GFN1-xTB (tight binding) gives Ga2 Ge1 O4 (space group Ama2, orthorhombic) a bulk modulus of 55 GPa.
DFT-HSE06 gives Ge2 La3 Si1 Zn3 (space group R32, rhombohedral) a bulk modulus of 76 GPa.
PET-OMat-S (machine-learned potential) predicts that B4 Ni2 Ta1 (space group Immm, orthorhombic) has a bulk modulus of 266 GPa.
DFT-PBEsol predicts that Mo1 Pd1 Zr4 (space group P4/mmm, tetragonal) has a bulk modulus of 132 GPa.
MACE-MPA-0+D3(BJ) (machine-learned potential) gives Cs2NaIrO6 (space group Fm-3m) a bulk modulus of 40 GPa.
PET-OMAD-S (machine-learned potential) gives hcp Sc (space group P63/mmc) a bulk modulus of 48 GPa. As measured, Sc (P63/mmc) has a bulk modulus of 56.7 GPa (298 K).
DFT (LDA) predicts that Br1 Cl1 O4 Pb2 Sb2 (space group Amm2, orthorhombic) has a bulk modulus of 63 GPa.
PET-OMAD-S (machine-learned potential) gives TaMoPt2 (space group Cmmm) a bulk modulus of 279 GPa.
DFT-PBEsol gives YAlPAs (space group Cc) a bulk modulus of 65 GPa.
PET-OMat-S (machine-learned potential) predicts that Al2 Rh1 Ru2 Ti1 (space group Cmmm, orthorhombic) has a bulk modulus of 202 GPa.
PET-OMAD-S (machine-learned potential) gives Ti1 Zr1 (space group P4/mmm, tetragonal) a bulk modulus of 89 GPa. When Ti1 Zr1 (alloy, P63/mmc) is measured, the bulk modulus is 93.4 GPa (298 K, ultrasonic sound velocities).
PET-OMAD-S (machine-learned potential) gives As4 Pd1 Pt1 (space group P21/c, monoclinic) a bulk modulus of 130 GPa.
MACE-MPA-0 (machine-learned potential) predicts that Co2 Ge1 La1 P1 (space group I4mm, tetragonal) has a bulk modulus of 112 GPa.
DFT-HSE06 predicts that Fe1 Mn1 Nb2 (space group Fm-3m, cubic) (remark: doubtful) has a bulk modulus of 121 GPa.
SevenNet-0 (machine-learned potential) gives In1 O7 Ti2 Tl1 (space group C2, monoclinic) a bulk modulus of 108 GPa.
EAM (force field) gives Ti6W3NiPd2 (space group Immm) a bulk modulus of 176 GPa.
DFT-HSE06 predicts that As1 O4 Rb3 (space group P63, hexagonal) has a bulk modulus of 9 GPa.
PET-OMAD-S (machine-learned potential) predicts that Al1 Mo1 V2 (space group P42/mmc, tetragonal) has a bulk modulus of 177 GPa.
PET-MAD-S 1.6 (machine-learned potential) gives Ba1 Ge1 S2 (space group Pm, monoclinic) a bulk modulus of 42 GPa.
MACE-MPA-0 (machine-learned potential) predicts that Cd4ZnO5 (space group I4) has a bulk modulus of 121 GPa.
DFT-HSE06 predicts that Al4 As1 Se3 (space group I4/mmm, tetragonal) has a bulk modulus of 78 GPa.
HSE06+D3(BJ) predicts that F1 Sc1 Se1 (space group C2/m, monoclinic) has a bulk modulus of 82 GPa.
GFN1-xTB (tight binding) gives Al2 As1 In2 N1 P2 (space group Pm, monoclinic) a bulk modulus of 68 GPa.
MACE-MPA-0 (machine-learned potential) gives Au1 Ba2 O6 Y1 (space group Fm-3m, cubic) a bulk modulus of 129 GPa.
DFT-HSE06 predicts that Ca1 Cs1 F6 Sc1 (space group P-6, hexagonal) has a bulk modulus of 71 GPa.
DFT-PBEsol predicts that In2 Na2 Se3 Te1 (space group C2, monoclinic) has a bulk modulus of 22 GPa.
PET-OMat-S (machine-learned potential) gives Ca4Cu3AuGa2 (space group Cm) a bulk modulus of 51 GPa.
DFT-PBEsol gives Ag2 Pd2 Sc1 (space group C2/m, monoclinic) a bulk modulus of 138 GPa.
DFT-r2SCAN predicts that Al2 As3 Ga1 (space group Immm, orthorhombic) has a bulk modulus of 86 GPa.
SevenNet-0 (machine-learned potential) gives TbSCl (space group P4/nmm) a bulk modulus of 78 GPa.
SevenNet-0 (machine-learned potential) predicts that Li2 Nb1 O6 Sb1 (space group R-3, rhombohedral) has a bulk modulus of 128 GPa.
PET-OMAD-S (machine-learned potential) gives Ba1 Bi1 Ga1 (space group P3m1, trigonal) a bulk modulus of 30 GPa.